According to WC, BrO3Rb [R3m] (biaxial ε_∥ = +0.5%, (0001) plane) has a mean atomic volume of 18.0 Å³ per atom.

According to DFT (r2SCAN), As2BGa [R3m] (biaxial ε_∥ = -1.5%, (0001) plane) has a mean atomic volume of 17.7 Å³ per atom.

According to MACE-MPA-0 (machine-learned potential), C2HfSi [R3m] (biaxial ε_∥ = +0.5%, (0001) plane) has a mean atomic volume of 13.5 Å³ per atom.

At the DFT (r2SCAN) level, zinc-blende AlP [F-43m] shows a mean atomic volume of 20.6 Å³ per atom.

At the MS2 level, H3INa4 [Pm-3m] shows a mean atomic volume of 22.3 Å³ per atom.

In the lab, unstrained AuIn2 (Fm-3m) shows a volume of 22.91 Å³/atom (diffraction). According to DFT (PBE), blue gold (AuIn2) (uniaxial strain ∥ [110]: +2%) has a mean atomic volume of 25.1 Å³ per atom.

When Li (Im-3m) is measured, the volume is 21.05 Å³/atom (20 K, diffraction). According to WC, Li [Im-3m] has a mean atomic volume of 20.1 Å³ per atom.

At the DFT (PBEsol) level, Heusler AlNi2Zr shows a mean atomic volume of 13.9 Å³ per atom.

According to DFT (PBEsol), wurtzite BeTe [P63mc] has a mean atomic volume of 22.1 Å³ per atom.

At the DFT (PBE) level, CdHgSe2 [P3m1] shows a mean atomic volume of 30.2 Å³ per atom.

When Ag2O3Si (P212121) is measured, the volume is 13.35 Å³/atom (diffraction). According to DFT (PBEsol), Ag2O3Si [Cmcm] has a mean atomic volume of 14.2 Å³ per atom.

At the PBE+D3 level, RbS2 [I4/mmm] shows a mean atomic volume of 32.4 Å³ per atom.

Measurements on PtTe (P63/mmc) find a volume of 19.93 Å³/atom (diffraction). At the PET-OMat-S (machine-learned potential) level, PtTe [P-6m2] shows a mean atomic volume of 22.7 Å³ per atom.

At the DFT (r2SCAN) level, Al3Rh [Pm-3m] shows a mean atomic volume of 14.2 Å³ per atom.

When Li2O (Fm-3m) at ambient pressure is measured, the volume is 8.22 Å³/atom (diffraction). At the DFT-LDA level, α-Li2O (pressurized to 2 GPa) shows a mean atomic volume of 7.4 Å³ per atom.

At the DFT (PBEsol) level, C2Hf2NTa [P-3m1] shows a mean atomic volume of 11.5 Å³ per atom.

In experiments on unstrained ZnO (P63mc), the volume is 11.90 Å³/atom (298 K, diffraction). According to AM05, wurtzite ZnO [P63mc] (+1% biaxial strain in the (0001) plane) has a mean atomic volume of 12.0 Å³ per atom.

According to LAK, InAl2Sb3 [P3m1] has a mean atomic volume of 32.9 Å³ per atom.

At the PET-OMat-S (machine-learned potential) level, TaZr2TiN4 [P4/mmm] shows a mean atomic volume of 11.2 Å³ per atom.

According to DFT (PBEsol), BiLaSr [Imm2] has a mean atomic volume of 35.0 Å³ per atom.

Measurements on Cu2La (P6/mmm) find a volume of 20.76 Å³/atom (diffraction). According to PBE+D3(BJ), Cu2La [P6/mmm] has a mean atomic volume of 19.8 Å³ per atom.

At the PET-OMat-S (machine-learned potential) level, Ag2AuGe [F-43m] shows a mean atomic volume of 18.2 Å³ per atom.

According to MACE-MPA-0 (machine-learned potential), GeSi [P-6m2] has a mean atomic volume of 21.8 Å³ per atom.

In experiments on InN (P63mc) at ambient pressure, the volume is 15.39 Å³/atom (diffraction). At the GFN1-xTB (tight binding) level, wurtzite InN (pressurized to 15 GPa) shows a mean atomic volume of 15.1 Å³ per atom.

Experiment gives Ag (Fm-3m) a volume of 17.05 Å³/atom (293 K, diffraction). At the MACE-MPA-0 (machine-learned potential) level, Ag [Fm-3m] shows a mean atomic volume of 18.0 Å³ per atom.

When unstrained BP (F-43m) is measured, the volume is 11.68 Å³/atom (diffraction). According to PBE+rVV10L, wurtzite BP (biaxial ε_∥ = +1.6%, (11-20) plane) has a mean atomic volume of 12.0 Å³ per atom.

According to PET-OMAD-S (machine-learned potential), Au2SnY [Fm-3m] has a mean atomic volume of 20.8 Å³ per atom.

When unstrained C2Sr (I4/mmm) is measured, the volume is 19.09 Å³/atom (diffraction). At the DFT (r2SCAN) level, CaC2-type C2Sr (uniaxial strain ∥ [110]: -2%) shows a mean atomic volume of 18.8 Å³ per atom.

According to AM05, AgScSe2 [P-3m1] (biaxial ε_∥ = +0.75%, (0001) plane) has a mean atomic volume of 21.1 Å³ per atom.

Experiment gives unstrained AsB (F-43m) a volume of 13.63 Å³/atom (diffraction). At the PET-MAD-S 1.6 (machine-learned potential) level, cubic AsB (uniaxial strain ∥ [111]: +1.2%) shows a mean atomic volume of 13.8 Å³ per atom.

At the PBE+D3(BJ) level, zinc-blende GaSb [F-43m] (pressurized to 8 GPa) shows a mean atomic volume of 25.6 Å³ per atom.

According to DFT (PBEsol), AlGaPSb [Pmm2] (uniaxial strain ∥ [010]: -3.6%) has a mean atomic volume of 23.8 Å³ per atom.